Mn5ZnGa4 [P4/mmm], +2.4% biaxial strain in the (001) plane; PBEsol+DMFT; largest lasting magnetic moment of any d shell in the paramagnetic regime: 2.720 μB; largest instantaneous d-shell moment m_inst: 3.067 μB
Mo2TiSe6 [C2/m]; DFT (LDA) (remark: doubtful: it includes the strain energy of another functional's geometry); formation energy per atom: -0.7 eV per atom
AgSbS16F6 [C2/c], at 1.5 GPa; r2SCAN+D3(BJ); cell volume per atom: 20 Å³ per atom; vs lab value: AgSbS16F6 (C2/c) at ambient pressure: volume 21.92 Å³/atom (diffraction)
CuRuW [I4mm, #107]; AM05; density of states N(E) averaged over approximately EF ± 0.2 eV: 0.902 states/eV per atom; avg. Fermi velocity vF: 2.211 10⁵ m/s
Ni₉Fe₂Ge [P4/mmm, #123]; DFT-r2SCAN; cell volume per atom: 11 Å³ per atom
V₅CN₄ [R-3m, #166]; DFT (LDA); density of states N(E) averaged over approximately EF ± 0.2 eV: 0.761 states/eV per atom
AuCd2InS4 [I-42m]; DFT-HSE06; calculated bandgap: 1.1 eV
Mo₂TiS₈ [P-3m1, #164], on the lattice of ZrMo2S8; HSE06+D3(BJ); calculated lowest direct bandgap: 0.746 eV
PtNO₂F₆ [Cmmm, #65], at 8 GPa; r2SCAN+D3(BJ); cell volume per atom: 11 Å³ per atom
VW₂Se₄Te₂ [P3m1, #156], -2% biaxial strain in the (0001) plane; HSE06+D3(BJ); highest spin magnetic moment among all atomic sites: 1.402 μB
A15 AuV₃; DFT-PBEsol; formation energy per atom: -0.1 eV per atom
D03 GaFe₃ [Fm-3m, #225]; PBEsol+DMFT; largest lasting magnetic moment of any d shell in the paramagnetic regime: 2.265 μB; largest instantaneous d-shell moment m_inst: 2.568 μB
Ba2SrAl2SnO9 [P-3m1], +2.25% biaxial strain in the (0001) plane; DFT-r2SCAN; cell volume per atom: 13 Å³ per atom
Fe4InGaN2 [P-6m2]; MACE-MPA-0 (machine-learned potential); bulk modulus: 105 GPa
SnTiMoS₆ [P3m1, #156]; DFT-HSE06; density of states N(E) averaged over approximately EF ± 0.2 eV: 0.107 states/eV per atom
Y₂CF₂ [P-3m1, #164]; SevenNet-0 (machine-learned potential); formation energy per atom: -2.5 eV per atom
IrCo₅ [P4/mmm, #123]; DFT-r2SCAN; cell volume per atom: 12 Å³ per atom
Au₄PdU [F-43m, #216]; DFT-r2SCAN; formation energy per atom: -0.1 eV per atom
Sn₂Eu₃Se₂Te₃ [C2/m, #12]; MS-PBEl; highest spin magnetic moment among all atomic sites: 6.628 μB
BiMg₂KRbSb [Aem2, #39]; DFT-HSE06; lattice constant a: 9.783 Å; lattice parameter b: 9.782 Å; unit cell dimension c: 17.10 Å; mass per unit volume: 4.091 g/cm³; mean NN distance: 3.191 Å
Ni₃Cr [P6₃/mmc, #194]; MACE-MPA-0 (machine-learned potential) (remark: not the ground state); lowest ω_opt(Γ) (< 0 if imaginary): 137.9 cm-1
HfBa₂Se₄ [P2₁/m, #11]; PET-OMat-S (machine-learned potential); cell volume per atom: 35 Å³ per atom
SrO [P6₃/mmc, #194]; TASK; calculated bandgap: 4.7 eV; vs lab value: SrO (NaCl type, Fm-3m): band gap 6.0 eV (approximate)
Ga7P2AsSb4 [R3m]; DFT-r2SCAN; lattice constant a: 4.160 Å; unit cell dimension c: 71.35 Å; mass per unit volume: 5.180 g/cm³; mean NN distance: 2.486 Å